DFT results

Within r2SCAN+rVV10, Fe2AgLiTe4 in I-42m, tetragonal is found to have a ρ of 5.34 g/cc and a cohesive energy (E_coh) of 3.29 eV atom⁻¹.
VNaF6 in Fm-3m, cubic was studied in PBE, where its net spin moment equals 0.00 μB/atom.
Within r2SCAN+rVV10, RhOCl in Pmmn, orthorhombic (orbitals: Cl O Rh) is found to have an exfoliation energy of 17.5 meV Å⁻², a proportion of chlorine s states at the top of the valence band of a free-standing single layer of 0.0 %, a Cl p contribution to the monolayer valence band maximum of 21 %, a proportion of oxygen s states at the top of the valence band of a free-standing single layer of 0.0 %, an O p contribution to the monolayer valence band maximum of 23 % and a proportion of rhodium s states at the top of the valence band of a free-standing single layer of 0.0 %.
Tl4GeTe4 in P-421c, tetragonal (no spin) was studied in r2SCAN+rVV10, where its ρ equals 7.01 g/cc and its cohesive energy (E_coh) equals 2.84 eV atom⁻¹.
Yb2NiCu in Amm2 was studied in PBEsol, where its αK_T (PBEsol, 300 K) equals 2.20 MPa/K.
Within r2SCAN, ScLiO2 in I41/amd, tetragonal is found to have a ρ of 3.44 g/cc, an E_compound − E_competing phases of -67 meV/atom and a cohesive energy (E_coh) of 6.07 eV atom⁻¹.
Mn3ZnTe4 in I-42m, tetragonal was studied in r2SCAN, where its volume equals 30.7 Å^3/atom.
Within r2SCAN+D4, IrTeI in F-43m, cubic is found to have a volume of 29.6 Å^3/atom.
Co5(PO4)3 in C2 was studied in r2SCAN, where its gravimetric Li capacity (1.5 V lower cut-off) equals 416 mAh/g and its ΔV/V (Li half-cell, discharged to 1.5 V) equals 4 %.
CuSr2K2O2F4 in I4/mmm, tetragonal was studied in r2SCAN, where its volume equals 16.0 Å^3/atom.
AlCmO3 in R-3c, rhombohedral was studied in r2SCAN, where its ΔHf equals -3.47 eV atom⁻¹.
ScZnLuTe4 in C2/m, monoclinic was studied in r2SCAN+rVV10, where its volume equals 30.6 Å^3/atom.
PtNi2O4 in Cmmm, orthorhombic was studied in r2SCAN+U, where its net spin moment equals 0.00 μB/atom.
SrO2C2N2 in Fdd2, orthorhombic was studied in PBE, where its ρ equals 2.66 g/cc, its E_compound − E_competing phases equals 106 meV/atom and its cohesive energy (E_coh) equals 6.02 eV atom⁻¹.
Ba3Lu2W2O12 in P-4m2 was studied in r2SCAN, where its volume equals 14.8 Å^3/atom.
Within r2SCAN, Pt3Cs2Se4 in Fmmm, orthorhombic is found to have a ΔHf of -0.84 eV atom⁻¹.
Within r2SCAN+rVV10, BiZnBa2N in P21/m, monoclinic is found to have a volume of 32.2 Å^3/atom.
Within PBE, NiHfSi in Pnma, orthorhombic is found to have a volume of 14.7 Å^3/atom.
Measurements on InAu2Y (Fm-3m) find a volume of 20.47 Å³/atom (diffraction). Within PBE, Heusler InAu2Y in Fm-3m, cubic is found to have a volume of 21.5 Å^3/atom.
Within r2SCAN+U, WFeHg2O6 in P-1, triclinic is found to have a volume of 16.5 Å^3/atom.
Ta3Si5P in C2, monoclinic was studied in r2SCAN, where its net spin moment equals 0.00 μB/atom.
Within PBE, NaSrBi in F-43m is found to have a net spin moment of 0.00 μB/atom.
In the lab, Cu2MnSiS4 (Pmn21) shows an ordered moment of 4.1 μB (for Mn, 2 K, neutron powder diffraction). Within PBE, Cu2MnSiS4 in Pmn21 is found to have a maximum on-site magnetic moment of 3.98 Bohr magnetons, a net magnetization of 0.00 T and an energetic preference for ferromagnetism over the lowest-lying alternative ordering of -12 meV per magnetic atom.
BiKO2 in C2/c, monoclinic was studied in HSE06, where its computed electronic band gap equals 2.87 eV.
RuReO4 in P21 was studied in r2SCAN, where its volume equals 10.7 Å^3/atom.
NiNa2IO6 in P21/c, monoclinic was studied in r2SCAN+U, where its volume equals 11.1 Å^3/atom.
Zr6CoTl2 in P-62m was studied in r2SCAN, where its net spin moment equals 0.18 μB/atom.
Within r2SCAN, ZrCdLa2O6 in P21/c, monoclinic is found to have a ρ of 6.64 g/cc, an E_compound − E_competing phases of 15 meV/atom and a cohesive energy (E_coh) of 6.41 eV atom⁻¹.
Within r2SCAN, GdHTe in P-6m2, hexagonal is found to have a ΔHf of -1.33 eV atom⁻¹.
In the lab, AlCuS2 (I-42d) shows a band gap of 3.5 eV (optical absorption and thermoreflectance). chalcopyrite AlCuS2 was studied in HSE06, where its computed Eg^dir equals 3.17 eV.
Within r2SCAN, Na5Cu4O9 in P-1 is found to have a computed Eg^dir of 0.50 eV.
Within r2SCAN+rVV10, CdLi2Cl4 in C2, monoclinic is found to have a volume of 21.7 Å^3/atom.